Simulation summary

1. LaBC2N2 in C2/m: DFT (r2SCAN) calculated density 3.73 g/cm3, ΔE vs. competing phases 709 meV/atom, cohesive energy 6.15 eV/atom
2. BaTa2O6 in C2/m: DFT (r2SCAN) theoretical smallest direct gap 4.63 eV [expt.: BaTa2O6 (tetragonal, P4/mbm): band gap = 3.8 eV]
3. KCrVF6 in Pmmm: r²SCAN+U largest site-resolved magnetic moment 2.63 Bohr magnetons, magnetic polarization J 0.05 T, modulus of the electron spin polarization P(EF) 52 %, energy of the lowest non-ferromagnetic order relative to the ferromagnetic state -27 meV per magnetic atom
4. Rb2CuP3S9 in P1: HSEsol average volume per atom 30.0 A^3/atom
5. ZrTiN2Cl2 in P2_1/m: G0W0 with the Wannier-Mott model (from r²SCAN) lowest direct exciton energy (G0W0+BSE) 2.20 eV
6. lithium manganese oxide in Imma: r²SCAN+U+rVV10 average volume per atom 10.0 A^3/atom [expt.: LiMn2O4 (Fd-3m): volume = 10.01 Å³/atom (diffraction)]
7. TiOSe in Pmmn: DFT (r2SCAN) optical dielectric constant calculated with r2SCAN 10.94
8. NaCaY2F9 in P6_3: r²SCAN0 total magnetic moment per atom 0.00 μB per atom
9. Ca3Fe3O8 in P2/m: r²SCAN+U largest site-resolved magnetic moment 3.72 Bohr magnetons, magnetic polarization J 0.34 T, modulus of the electron spin polarization P(EF) 30 %, energy of the lowest non-ferromagnetic order relative to the ferromagnetic state -113 meV per magnetic atom
10. yttrium hydroxide in Pmn2_1: r²SCAN+rVV10 average volume per atom 9.2 A^3/atom [expt.: Y(OH)3 (P63/m): volume = 8.59 Å³/atom (diffraction)]
11. sodium sulfide in Pnma: HSEsol average volume per atom 20.8 A^3/atom [expt.: Na2S (Fm-3m): volume = 23.39 Å³/atom (diffraction)]
12. KSi3AsS5 in P1: DFT (r2SCAN) average volume per atom 23.4 A^3/atom